At the SevenNet-l3i5 (machine-learned potential) level, TiNbAu [P4/nmm] shows a mean atomic volume of 18 Å^3/atom.
According to GGA-PBEsol, ZrNi2B2 [I4/mmm, tetragonal] has a DOS within ~0.2 eV of EF of 0.559 states/eV per atom, a VRH shear modulus G of 153.8 GPa, a Young's modulus E in the Hill approximation of 382.9 GPa, a C11 of 392.4 GPa, a C12 of 186.7 GPa and a C13 of 164.2 GPa.
According to r²SCAN, AcGaF6 [R-3m, rhombohedral] has an enthalpy of formation of -3.7 eV atom⁻¹.
At the HSE06 level, K2AgI2Br [Immm, orthorhombic] shows a computed bandgap of 3.4 eV.
According to r²SCAN+rVV10, CdZn2S3 [Cmc21] has an enthalpy of formation of -1.0 eV atom⁻¹.
According to r²SCAN, BaRuSb [P4/nmm, tetragonal] has a lowest Γ-point phonon frequency excluding acoustic modes (imaginary reported as negative) of 74.60 cm⁻¹.
According to r²SCAN0, Mg2Zn2S3Se [Pm, monoclinic] has a computed Eg (direct) of 4.414 eV.
According to PET-MAD-S 1.6 (machine-learned potential), CdZnSSe [P3m1, trigonal] (biaxially strained by -0.8% in the (0001) plane) has a lowest Γ-point phonon frequency excluding acoustic modes (imaginary reported as negative) of 26.44 cm⁻¹.
At the r²SCAN level, AlScIn2N4 [R-3m, rhombohedral] (remark: without LO-TO splitting) shows a highest optical phonon frequency at Γ of 661 cm⁻¹.
At the r²SCAN level, PtTe [Cmcm, orthorhombic] shows a mean atomic volume of 22 Å^3/atom. In the lab, PtTe (P63/mmc) shows a volume of 19.93 Å³/atom (diffraction).
According to MS0, In2Al2P3As [R3m] has a computed bandgap of 1.4 eV.
According to LDA, La3In2Al [P-3m1, trigonal] (remark: doubtful: it includes the strain energy of another functional's geometry) has an enthalpy of formation of -0.5 eV atom⁻¹.
According to PBEsol+DMFT, cupric oxide [P4_2/mmc, tetragonal] (ε_[100] = -1.6%, uniaxial) has a computed bandgap of 2.4 eV.
At the GGA-PBEsol level, In4AsSb3 [Pmm2] (+2% biaxial strain in the (001) plane) shows a mean atomic volume of 33 Å^3/atom.
According to GGA-PBEsol, TiPdZnAl [F-43m, cubic] has a DOS within ~0.2 eV of EF of 0.521 states/eV per atom, an average Fermi velocity of 3.918 10⁵ m/s, a VRH shear modulus G of 40.47 GPa, a Young's modulus E in the Hill approximation of 111.2 GPa, a C11 of 161.3 GPa and a C12 of 138.8 GPa.
According to r²SCAN, ordered PbSe0.5S1.5 [Fmm2, orthorhombic] has a frequency of the highest optical mode at Γ in the computed cell of 477.3 cm⁻¹.
At the LDA level, sodalite-type Mg4P6N12S (remark: doubtful: it includes the strain energy of another functional's geometry) shows an enthalpy of formation of -1.2 eV atom⁻¹.
At the EAM (force field) level, Ti2Ni3Pd3 [C222, orthorhombic] shows a B0 of 133 GPa.
At the vdW-DF3-opt2 level, NbIrAgPt [Pmmm] shows a DOS within ~0.2 eV of EF of 1.078 states/eV per atom and an average Fermi velocity of 2.874 10⁵ m/s.
At the GGA-PBEsol level, rock-salt SnP [Fm-3m] shows a VRH shear modulus G of 42.17 GPa, a Young's modulus E in the Hill approximation of 108.3 GPa, a C11 of 184.6 GPa, a C12 of 33.52 GPa, a C44 of 27.95 GPa and a νH of 0.285.
At the GGA-PBEsol level, Mg3Hg2Se5 [R3m] shows a me* of 0.06 m0.
According to MACE-MPA-0 (machine-learned potential), Ta2WNi [P4/mmm, tetragonal] has a lowest Γ-point phonon frequency excluding acoustic modes (imaginary reported as negative) of 79.70 cm⁻¹.
At the PET-MAD-S 1.6 (machine-learned potential) level, lutetium pyrosilicate [C2/m, monoclinic] (biaxially strained by +1.5% in the (100) plane) shows an E_strain of 3.686 meV/atom and a mean in-plane stress (negative in compression) of 3.104 GPa.
At the MS1 level, InAlB2N4 [Pm] (-1.5% uniaxial strain along [001]) shows a mean atomic volume of 9 Å^3/atom.
According to PBEsol+DMFT, AlCoRhNi [Pmmm] has a largest long-lived d-shell local moment in the paramagnetic state of 1.048 Bohr magnetons, a highest instantaneous on-site magnetic moment of the d electrons of 1.660 Bohr magnetons and a quasiparticle mass enhancement factor m*/mb of 2.299.
At the SOGGA level, infinite-layer CaCuO2 (biaxially strained by +3% in the (100) plane) shows a mean atomic volume of 12 Å^3/atom.
At the r²SCAN+rVV10 level, ordered Fe2Sb0.5As0.5 [Imma, orthorhombic] (remark: doubtful: it includes the strain energy of another functional's geometry) shows an enthalpy of mixing ΔH_mix from the P4/nmm end members Fe2As and Fe2Sb of 29.44 meV/atom.
According to r²SCAN, Ti5MoN6 [P-62m, hexagonal] (lattice parameters set to W5MoN6 values) has a DOS within ~0.4 eV of EF of 0.342 states/eV per atom, an electron spin polarization in an energy window around EF of -12.63 % and a largest local magnetic moment (spin contribution) of 0.618 Bohr magnetons.
At the r²SCAN level, Ba2PbSnO6 [C2/m, monoclinic] shows an enthalpy of formation of -2.2 eV atom⁻¹.
At the rVV10 level, WOF3 [Cmcm, orthorhombic] (biaxially strained by +2.4% in the (100) plane) shows a lowest Γ-point phonon frequency excluding acoustic modes (imaginary reported as negative) of 96.58 cm⁻¹.
At the SCAN+rVV10 level, Al3As2Sb [Imm2, orthorhombic] (biaxially strained by +1.5% in the (010) plane) shows an E_strain of 4.904 meV/atom and a mean in-plane stress (negative in compression) of 2.117 GPa.
At the HISS+SOC level, Ta3In [P4/mmm, tetragonal] (biaxially strained by -2.4% in the (100) plane) (remark: without LO-TO splitting) shows a highest optical phonon frequency at Γ of 197 cm⁻¹.